* AuAgIn3Sn (Pmm2), at 3 GPa: DFT (r2SCAN) V/N 23.2 Å³ per atom
* intermetallic Mg5PdAl (#123): DFT (PBEsol) V/N 20.2 Å³ per atom
* La6GaFeO2 (Fm-3m): DFT (PBEsol) (remark: not the ground state) V/N 23.9 Å³ per atom
* MgZn2Ge3As6 (#5): HSE12s V/N 23.3 Å³ per atom
* Al2Ga3BP6 (#25): vdW-DF2 V/N 20.2 Å³ per atom
* AuAgCl6 (gold silver chloride) (#149): DFT (r2SCAN) V/N 23.7 Å³ per atom
* intermetallic HfNi5 (#65): DFT (r2SCAN) V/N 11.9 Å³ per atom
* intermetallic MgZr2Al (#123): rVV10 V/N 20.6 Å³ per atom
* Cu2MgSiTe4 (#121): SCAN V/N 27.4 Å³ per atom
* Ga3Al2Bi3Sb2 (gallium aluminum bismuth antimonide) (#5): hybrid DFT (HSE06) V/N 30.8 Å³ per atom
* YSi2 (P6/mmm), +0.8% uniaxial strain along [0001]: DFT (r2SCAN) V/N 19.2 Å³ per atom; vs experimental value: unstrained YSi2 (P6/mmm): volume 17.71 Å³/atom (diffraction)
* intermetallic TiNiCu (#107): DFT (r2SCAN) V/N 12.6 Å³ per atom